Calculated properties

Calculations on stannite Cu2CdSnS4 (I-42m) (+1.2% uniaxial strain along [100]) with r²SCAN yield a mean atomic volume of 21.2 Å³ per atom.
With GGA-PBEsol, we obtain for Ag2InGaSeTe3 (No. 1) (6 GPa) a mean atomic volume of 25.2 Å³ per atom.
With GGA-PBEsol, we obtain for ScAu4 (No. 87) a mean atomic volume of 17.2 Å³ per atom.
Calculations on Sb2Se2Te (No. 12) with r2SCAN+D3(BJ) yield a mean atomic volume of 28.8 Å³ per atom. Measurements on Sb2Se2Te (R3m) find a volume of 28.79 Å³/atom (diffraction).
With GGA-PBEsol, we obtain for AlY2LuO6 (P3m1) a mean atomic volume of 12.0 Å³ per atom.
With DFT-LDA, we obtain for Mg4Te3Se (No. 215) a mean atomic volume of 30.3 Å³ per atom.
Calculations on Mg2CdAu3Zn2 (Immm) with GGA-PBEsol yield a mean atomic volume of 16.9 Å³ per atom.
Calculations on white tin (elemental tin) with GFN1-xTB (tight binding) yield a mean atomic volume of 22.2 Å³ per atom. When Sn (I41/amd) is measured, the volume is 27.05 Å³/atom (diffraction).